According to HSE12s, PbHfO3 (R3m) has a calculated energy band gap of 4.28 eV. In experiments on PbHfO3 (perovskite, Pbam), the band gap is 3.4 eV (optical measurement).

According to HSE06 hybrid DFT, Mg3CdS4 (P-43m) has a calculated energy band gap of 3.79 eV.

According to EV93, BaCa₃O₄ (#194) has a calculated energy band gap of 2.40 eV.

At the HSE06 hybrid DFT level, MoSeTe (#156) shows a calculated energy band gap of 0.00 eV.

At the HISS level, In5As2Sb3 (Imm2) shows a calculated energy band gap of 0.48 eV. Measurements on InAs0.4Sb0.6 (alloy, F-43m) find an optical gap of 0.1 eV (298 K, approximate composition of gap minimum; may be raised by Moss-Burstein shift, optical absorption).

At the evGW0@r2SCAN level, zinc germanate (#121) shows a calculated energy band gap of 4.75 eV. As measured, Zn2GeO4 (R-3) has a band gap of 4.68 eV.

At the PBEsol+DMFT level, SrInFeF6 (P3m1) shows a calculated energy band gap of 3.73 eV.

According to BEEF-vdW, K₂LiScI₆ (#87) has a calculated energy band gap of 2.27 eV.

At the N12-SX level, TiTaWAg (#99) shows a calculated energy band gap of 0.00 eV.

At the HISS level, CaCdO2 (Pnma) shows a calculated energy band gap of 2.77 eV. As measured, Cd0.5Ca0.5O (alloy, Fm-3m) has an optical gap of 2.83 eV.

According to HSE06 hybrid DFT, TiIr2In (I4/mmm) (on the lattice of HfIr2In) has a calculated energy band gap of 0.00 eV.

At the mBEEF level, Ta₂TiB₆ (#191) shows a calculated energy band gap of 0.00 eV.